| Formula | Space group | Case | experiment | Functional | Average volume per atom [Å³ per atom] |
|---|---|---|---|---|---|
| Ge1 N2 O1 Si1 | P2_1 | biaxial ε∥ = -1%, (100) plane | - | DFT-PBEsol | 13 |
| C2 Ge1 Pb3 | P3m1 | at p = 2 GPa | - | PBEsol+SOC | 21 |
| Al1 Cu1 | P3m1 | - | Al1 Cu1 (C2/m): volume = 14.03 Å³/atom (diffraction) | DFT-PBE | 14 |
| Br1 I2 Na3 | P-3m1 | biaxial ε∥ = +3%, (0001) plane | - | DFT-PBE | 33 |
| ordered Mg0.5Zn0.5O | P3m1 | at p = 8 GPa | - | PET-OMAD-S (machine-learned potential) | 11 |
| Ag1 Au3 O2 | R-3m | biaxial ε∥ = +1.5%, (0001) plane | - | DFT-PBEsol | 17 |
| In1 Se4 Ta4 Te4 | F-43m | - | - | DFT-PBEsol | 26 |
| GaAl4P4As | R3m | at 4 GPa | - | DFT (LDA) | 20 |
| In1 Ni2 Sb1 | Pmn2_1 | [100] axis strained uniaxially by +1% | - | DFT-PBE | 17 |
| indium monosulfide | P-6m2 | biaxial ε∥ = -1.5%, (0001) plane | unstrained InS (Pnnm): volume = 23.29 Å³/atom (diffraction) | PBE+D3(BJ) | 25 |
| F6 Nb1 Zr1 | Fm-3m | - | - | SevenNet-l3i5 (machine-learned potential) | 19 |
| Au4 In7 Sb1 | Amm2 | - | - | DFT (r2SCAN) | 24 |